* MgZnO2 in P3m1: MACE-MPA-0+D3(BJ) (machine-learned potential) volume 12.0 Å³ per atom
* CaMn2O5 in Pmmn, +1% uniaxial strain along [001]: AM05 (remark: doubtful: the gap is so narrow that the bands may be crossed or inverted) theoretical smallest direct gap 0.366 eV
* Ti2Se3Te in P-6m2, -1.2% uniaxial strain along [0001]: r2SCAN+D3(BJ) density of states within about 0.4 eV of the Fermi level 0.546 states/eV per atom, energy relative to the unstrained cell 0.567 meV/atom, uniaxial stress, positive in tension -0.477 GPa
* VSn2PtSe8 in P3m1, +0.8% uniaxial strain along [0001]: HSE06 theoretical band gap 0.00 eV
* SbPbF7 in P-1, at 4 GPa: HSE06 theoretical band gap 5.29 eV
* Mg4ZnSSe4 in P1: GLLB-SC mean electron effective mass 0.24 electron masses
* Zr3C2 in P4/mbm: r²SCAN density of states within about 0.2 eV of the Fermi level 0.559 states/eV per atom
* Pd2B in Pnnm, -1.6% uniaxial strain along [010]: PBEsol volume 12.4 Å³ per atom [experiment: unstrained Pd2B (Pnnm): volume 12.47 Å³/atom (diffraction)]
* TiNi3Si2 in C2/m, on the lattice of ZrNi3Si2: HSE06 theoretical band gap 0.00 eV
* InGa7Se7S in P3m1, +3% biaxial strain in the (0001) plane: r2SCAN+D3(BJ) hole mass (harmonic mean over directions) 0.255 m_e, energy relative to the unstrained cell 15.44 meV/atom, mean in-plane stress, positive in tension 3.235 GPa
* Mo6MnFeAl4C4 in Cm, +0.8% uniaxial strain along [010]: r²SCAN (remark: doubtful) energy relative to the unstrained cell 0.722 meV/atom, uniaxial stress, positive in tension 2.199 GPa
* CaCuAs in P4/nmm: PET-MAD-S 1.6 (machine-learned potential) volume 19.4 Å³ per atom
* LiCuIn2Se4 in I-42m: HSE06 theoretical band gap 1.34 eV [experiment: LiCuIn2Se4 (alloy, I-42d): band gap 1.5 eV]
* KNiO6I in P312: HSE06 (remark: doubtful: two programs disagree under PBEsol) lattice constant a 4.934 Å, longest distance from O to its first shell of neighbours 1.871 Å
* TaPd in P4/nmm, +3% biaxial strain in the (001) plane: HSE06 density of states within about 0.2 eV of the Fermi level 0.344 states/eV per atom, mean Fermi velocity 6.870 10⁵ m/s
* Hf2Pt3Mn3 in Pmmm: r²SCAN density of states within about 0.2 eV of the Fermi level 0.366 states/eV per atom, spin polarisation near the Fermi level -73.07 %, largest spin moment on one atom 3.452 μB
* Sc2GeO5 in C2/c, -2% uniaxial strain along [010]: HSE06 theoretical band gap 6.25 eV
* 1T-PtS2, +1% biaxial strain in the (10-10) plane: DSH theoretical smallest direct gap 1.541 eV
* Hg3MgSTe3 in R3m: SG4 shear modulus (Hill average) 11.77 GPa, Young's modulus (Hill average) 32.28 GPa, elastic constant C11 61.89 GPa, elastic constant C12 34.05 GPa, elastic constant C13 29.64 GPa, elastic constant C33 67.68 GPa
* HfNbV2N4 in P4/mmm: PET-OMat-S (machine-learned potential) bulk modulus 263 GPa
* SrMg2Hg2 in I4/mmm: LDA density of states within about 0.2 eV of the Fermi level 0.540 states/eV per atom
* Cs2TlBr3 in Immm: PET-OMat-S (machine-learned potential) formation energy -1.60 eV per atom
* TiS2 in P63/mmc: HSE06+D3(BJ) (remark: doubtful) theoretical band gap 0.50 eV [experiment: TiS2 (CdI2 type, P-3m1): band gap 0.3 eV (single crystal)]
* Mg2ZnSe2Te in I-4m2, +1.12% shear strain between [100] and [001]: GW (G0W0@r2SCAN) theoretical smallest direct gap 3.219 eV
* YTiF6 in Fm-3m: PBEsol theoretical band gap 0.00 eV
* CsHSe in P21/m: PBEsol lowest optical phonon at the zone centre (negative if imaginary) 14.20 cm⁻¹, mean electronic relative permittivity 3.199, long-wavelength refractive index (mean over directions) 1.788
* YC2 in C2/c: PET-OMat-S (machine-learned potential) bulk modulus 95 GPa
* AuRhO2 in P63/mmc: PBEsol+DMFT largest lasting moment of a d shell in the paramagnet 0.000 μB, largest instantaneous moment of a d shell 1.009 μB
* Y2Ag2MgGa2 in P1, P1 order: PET-OMat-S (machine-learned potential) volume 21.4 Å³ per atom
* Ni4Ru3Al in Pmmm, +0.75% biaxial strain in the (001) plane: PET-OMAD-S (machine-learned potential) volume 12.0 Å³ per atom
* Ba3Pd2Ag2 in Immm: PET-OMat-S (machine-learned potential) shear modulus (Hill average) 12.77 GPa, Young's modulus (Hill average) 33.49 GPa, Poisson's ratio (Hill average) 0.311, longitudinal speed of sound in a polycrystal 2.710 km/s, transverse speed of sound in a polycrystal 1.419 km/s, elastic Debye temperature 149.7 K
* HfZr3Se12 in Cm, +1.5% uniaxial strain along [010]: rVV10 volume 24.9 Å³ per atom